Calculated properties

Mg2Zn6SeSTe6 in Cm, no. 8, on the lattice of Cd2Zn6SeSTe6 / evGW0@r²SCAN / calculated band gap E_g 2.51 eV
Pb3Ge2O7 in R-3c, no. 167 / PBEsol / calculated band gap E_g 2.32 eV
Rb2SrSn2S4 in C2/m, no. 12 / HSEsol / calculated band gap E_g 1.28 eV
Ta4AuC2As in P-6m2, no. 187, -0.8% biaxial strain in the (0001) plane / PBEsol / calculated band gap E_g 0.00 eV
Li6PO5I in F-43m / HSE06 / calculated band gap E_g 6.90 eV
RbKNaP in P63mc, no. 186 / LDA / calculated band gap E_g 0.41 eV
Pb2SnS3 in Amm2, no. 38 / PBEsol0 / calculated band gap E_g 1.65 eV
Ir2SnPb7 in Cm, no. 8, +0.5% biaxial strain in the (001) plane / r2SCAN / calculated band gap E_g 0.00 eV
Ta2Cr in I4/mmm / HSEsol+SOC / calculated band gap E_g 0.00 eV
LaAgSe in P4/nmm, no. 129 / PBEsol / calculated band gap E_g 0.00 eV
CoPtSi in P4/nmm, no. 129, -2.25% uniaxial strain along [001], other dimensions held / PBEsol / calculated band gap E_g 0.00 eV
Li2InGaSe2Te2 in Aem2 / HSE06 / calculated band gap E_g 1.65 eV
Co8Ge in I4/mmm / OFR2 / calculated band gap E_g 0.00 eV
lead metastannate in C2/m, no. 12 / HSE06 (remark: doubtful: the k-points may have missed a band edge, or a crossing of bands) / calculated band gap E_g 3.06 eV; vs measured: PbSnO3 (Fd-3m): band gap 2.8 eV (powder, UV-vis diffuse reflectance)
C16H11N3 in P-1, at 1 GPa / HSE06+D3 / calculated band gap E_g 2.47 eV
C10H8Cl2CuI2N2 in P-1, no. 2, +1.5% uniaxial strain along [100] / PBEsol+DMFT / calculated band gap E_g 1.78 eV